At the r²SCAN level, Pb6SnSe7 (R-3m) shows an atomic volume of 29 Å³ per atom.
At the r²SCAN level, CaMg5P4 (P-3m1) shows a heat of formation of -1.0 eV per atom.
According to PET-OMAD-S (machine-learned potential), Y2VPO8 (I-4m2) has a Hill shear modulus of 54.84 GPa, a Hill-averaged Young's modulus of 144.8 GPa, a largest normal-mode wavenumber at the simulation cell's Brillouin-zone center of 999.4 1/cm, an excess enthalpy over a mechanical mixture of I41/amd YPO4 and I41/amd YVO4 of 4.049 meV per atom, a Poisson's ratio from the Hill-averaged bulk and shear moduli of 0.320 and a polycrystalline longitudinal sound velocity of 6.954 km/s.
When unstrained NbB (Cmcm) is measured, the band gap is 0 eV (a metal, no gap). According to HSE, CrB-type niobium monoboride (Cmcm) (+4.5% shear deformation between [001] and [010]) has a calculated band gap of 0.0 eV.
According to r²SCAN, In2GaBSb3P (Pmm2) has a nearest-neighbor distance averaged over P atoms of 2.441 Å.
At the GGA-PBEsol level, chalcopyrite AgTlSe2 (I-42d) (-1.5% (100) biaxial strain) shows an energy difference ΔE with respect to the unstrained lattice of 1.427 meV per atom and an average in-plane stress (σ_xx + σ_yy)/2 (tensile > 0) of -0.539 GPa.
According to SevenNet-l3i5 (machine-learned potential), MnCo4InGa2 (Pmmm) (remark: doubtful: it relaxed to a cell whose proportions differ from the given one's by over 8%) has a heat of formation of -0.1 eV per atom.
At the r²SCAN level, scheelite-type calcium molybdenum oxide (+1% (110) biaxial strain) shows an energy difference ΔE with respect to the unstrained lattice of 1.152 meV per atom and an average in-plane stress (σ_xx + σ_yy)/2 (tensile > 0) of 1.418 GPa.
According to r²SCAN, Cs2OsO2F4 (C2/m) has a heat of formation of -2.3 eV per atom.
According to GGA-PBEsol, Mg2La2Au2Si3Ge (C2) has an average DOS within approximately ±0.2 eV of the Fermi level of 0.417 states/eV per atom, a Hill shear modulus of 45.42 GPa, a Hill-averaged Young's modulus of 116.8 GPa, a Poisson's ratio from the Hill-averaged bulk and shear moduli of 0.286, a polycrystalline longitudinal sound velocity of 4.533 km/s and a S-wave velocity of the polycrystalline material of 2.480 km/s.
According to MS-PBEl, BaZnF5 (C2/c) has a calculated band gap of 0.0 eV.
In experiments on TiO2 (Pnma), the volume is 11.43 Å³/atom (diffraction). According to optPBE-vdW, ramsdellite titania (Pnma) has an atomic volume of 12 Å³ per atom.
At the HSE level, ordered Hf0.5Zr0.5Rh3 (P4/mmm) shows an average DOS within approximately ±0.2 eV of the Fermi level of 0.549 states/eV per atom.
At the HSE level, SnPbSi2Se6 (P312) shows a calculated band gap of 0.6 eV.
According to EV93, Ag2Al2S3Te (C2) has a conduction-band effective mass of 0.25 m_0.
According to r²SCAN+SOC, FrRbAg2Te2 (P-3m1) (+3.38% shear deformation between [11-20] and [1-100]) has an energy difference ΔE with respect to the unstrained lattice of 2.241 meV per atom and a shearing stress of 0.578 GPa.
At the r²SCAN level, Y2ScInN4 (Cmmm) (-2.4% (001) biaxial strain) shows a calculated band gap of 1.2 eV.
At the r²SCAN level, CaBePH (P3m1) shows a heat of formation of -0.9 eV per atom.
At the GGA-PBEsol level, TaPdCu (P-6m2) shows an elastic constant C13 of 105.5 GPa, an elastic constant C33 of 428.6 GPa, an elastic constant C44 of 46.91 GPa, an unscreened plasma energy averaged over polarisation directions of 5.994 eV, a Drude plasma frequency for light polarized in the basal plane of 5.493 eV and an intraband plasma frequency ω_p (E ∥ c) of 6.887 eV.
According to r²SCAN, Rb2KTlI4 (P2/m) has a shortest Tl–neighbor distance in the first coordination shell of 3.561 Å and a d_max from Tl to its first coordination shell of 3.564 Å.
At the r²SCAN level, FrRbCu2Te2 (C2/m) shows a largest normal-mode wavenumber at the simulation cell's Brillouin-zone center of 168.3 1/cm.
At the r²SCAN level, NaPbCl3 (Pm) shows a softest optical mode frequency at q = 0 (negative if unstable) of 31.53 1/cm, a direction-averaged optical dielectric constant of 2.853 and a n_avg (long-wavelength limit, mean over directions) of 1.689.
At the r²SCAN level, thallium(I) hexafluoroarsenate (R-3) shows an ε(0) of 9.
According to GGA-PBEsol, Hg5SSe3Te (Imm2) has a compression modulus of 51 GPa.